Calculated properties

Compound  Space group  System  Theory  Remark  Result  lab value
Ni5Zr  Cmmm  under uniaxial strain of -0.8% in the [010] direction  EAM (force field)  -  lowest zone-center optical phonon frequency (negative if imaginary) 126.9 cm^-1  -
Mn4Mg4Si3Ge  I4mm  -  SevenNet-0 (machine-learned potential)  not the ground state  S-wave velocity of the polycrystalline material 2.113 km/s; θD^el 285.2 K  -
Ag2K3CsSb2  Pm  -  GGA-PBEsol  -  E_form -0.37 eV per atom  -
CoSrSi6  P4/mmm  lattice parameters set to SrCoAl6 values  LDA  -  calculated band gap 0.00 eV  -
MgBe2ZnSe4  P-42m  -  HSE06  -  calculated band gap 3.50 eV  -
LaKSTe  R3m  -  HSE06  -  calculated band gap 2.38 eV  -
Mo3Si4C7  R3m  -  HSE06  -  mean density of states in a window of roughly ±0.4 eV centred on EF 0.251 states/eV per atom  -
Sn4SiGe5  R3m  -  GGA-PBEsol  -  mean density of states in a window of roughly ±0.4 eV centred on EF 0.094 states/eV per atom; highest Γ-point phonon frequency of the simulation cell 360.8 cm^-1; energy of mixing ΔE_mix (reference states: Sn2Si3 and Sn2Ge3, both in space group R3m) 3.049 meV per atom  -
MoTa4Nb  P3m1  -  GGA-PBEsol  -  lowest zone-center optical phonon frequency (negative if imaginary) 108.6 cm^-1; ρph(300 K) in the ab plane 17.49 uOhm cm; 300 K lattice-scattering resistivity along c 16.30 uOhm cm; λ 0.701; electron mean free path at 300 K 4.063 nm  -
LiHfPdGa  F-43m  -  GGA-PBEsol  without LO-TO splitting  maximum zone-center phonon frequency (no LO-TO splitting) 401 cm^-1  -
rutile SnO2  P42/mnm  biaxial ε∥ = +1.5%, (100) plane  QSGW  -  calculated lowest direct band-gap energy E_dir 3.710 eV  unstrained SnO2 (rutile, P42/mnm): band gap 3.8 eV (powder, UV-vis-NIR diffuse reflectance)
SnSSe  P-3m1  -  HSE06+D3(BJ)  -  calculated lowest direct band-gap energy E_dir 2.030 eV  -
VMoSe4  P-6m2  -  r2SCAN+D3(BJ)  -  a-axis lattice constant 3.313 Å; cell length c 12.88 Å; D_calc 6.279 g cm⁻³; mean nearest-neighbor separation 2.505 Å  -
Be3Zn3Se5Te  P3m1  -  r2SCAN-L  -  harmonic average of the effective mass of holes over crystal directions 0.354 m_e  -
CuC2N2S2  C2/m  -  HSE06  doubtful  calculated band gap 1.25 eV  CuC2N2S2 (P-1): optical gap 1.3 eV (give or take 0.1, at an unstated temperature, by diffuse reflectance, on a powder)
SnHf2N MAX phase  P63/mmc  -  GGA-PBEsol  without LO-TO splitting  maximum zone-center phonon frequency (no LO-TO splitting) 533 cm^-1  -
CdSiN2  I-42d  biaxial ε∥ = +1.2%, (001) plane  PET-MAD-S 1.6+D3(BJ) (machine-learned potential)  without LO-TO splitting  maximum zone-center phonon frequency (no LO-TO splitting) 919 cm^-1  -
AlZn2  C2/m  -  r²SCAN  -  lowest zone-center optical phonon frequency (negative if imaginary) 77.61 cm^-1  -
ScS  P63/mmc  -  r²SCAN  -  mean density of states in a window of roughly ±0.2 eV centred on EF 0.539 states/eV per atom; ⟨vF⟩ 4.325 10⁵ m/s  -
Ti2TaW3  Cmmm  -  r²SCAN  -  E_form 0.05 eV per atom  -
MgSe2  R-3m  (0001) biaxial strain, ε∥ = +3.6%, ε⊥ = 0  HSE06  -  calculated lowest direct band-gap energy E_dir 1.085 eV; strain-induced change in total energy 19.60 meV per atom; direction-averaged in-plane stress σip (positive for tension) 3.255 GPa  -
NiRhP  F-43m  -  LAK  -  calculated band gap 0.00 eV  -
RbCa2Cl5  Immm  at 1.5 GPa  r2SCAN+D3(BJ)  -  calculated band gap 5.18 eV  -
Rb2GeCl2Br4  C2/m  -  LDA  doubtful: it includes the strain energy of another functional's geometry  E_form -1.46 eV per atom  -
AuSc2Mg  Fm-3m  -  LDA  -  E_form -0.44 eV per atom  -
AlZrC2  P4/mmm  -  PET-OMat-S (machine-learned potential)  -  B0 182 GPa  -
Rb2HOCl  P21/m  -  GGA-PBEsol  -  calculated band gap 3.60 eV  -
MnPdLaGe2  I-4m2  biaxial ε∥ = -1%, (110) plane  PBEsol+DMFT  -  maximum long-time d-shell magnetic moment in the paramagnetic phase 3.476 Bohr magnetons; highest instantaneous on-site magnetic moment of the d electrons 3.637 Bohr magnetons  -
CuAuYSi2  I-4m2  -  MS2  -  cell volume per atom 16.8 Å^3/atom  -
InAlGa2P4  Pmm2  -  TM  -  energy of mixing ΔE_mix (reference states: InGa3P4 and InAl3P4, both in space group Pmm2) 2.219 meV per atom  -
NiCu2Ag2  Cm  -  WC  -  cell volume per atom 13.4 Å^3/atom  -
WZn2Ga  P4/mmm  -  LDA  -  cell volume per atom 13.8 Å^3/atom  -